Crystal; Space group; System; observed; Theory; Remark; Result
tetragonal ZrTiSi; P4/nmm; 1:1 superlattice; -; WC; -; electronic DOS in a window of about ±0.4 eV centered on the Fermi energy 0.853 states/eV per atom
tetragonal Ti2TaNbBi2; P4mm; 1:1 superlattice; -; r²SCAN; doubtful: the average over energy may be far from the value at the Fermi level itself, and can even change the other way; electronic DOS in a window of about ±0.4 eV centered on the Fermi energy 0.629 states/eV per atom
hexagonal ScNbC2; P63/mmc; -; -; GGA-PBEsol; -; average volume per atom 11.5 Å^3/atom
tetragonal CrRu2ZnGa; P4/mmm; 1:1 superlattice; -; AM05; doubtful: it includes the strain energy of another functional's geometry; formation energy -0.04 eV per atom
trigonal Ga4TeSeS2; P3m1; 2:2 superlattice; -; r2SCAN+D3(BJ); -; "density 4.677 g/cc; nearest-neighbor distance averaged over all atoms 2.428 Å; lattice parameter along the a axis 3.753 Å; unit cell dimension c 32.00 Å; average distance between Te and its 3 nearest neighbours 2.578 Å; average distance between Se and its 3 nearest neighbours 2.453 Å"
tetragonal MnCuCo4Sn2; P4/mmm; 2:2 superlattice; -; SevenNet-l3i5 (machine-learned potential); -; average volume per atom 13.5 Å^3/atom
orthorhombic ScNiAl2; Cmcm; -; -; r²SCAN; -; average volume per atom 15.8 Å^3/atom
hexagonal EuAgAs; P63/mmc; -; volume 23.86 Å³/atom (diffraction); SevenNet-0 (machine-learned potential); -; average volume per atom 24.2 Å^3/atom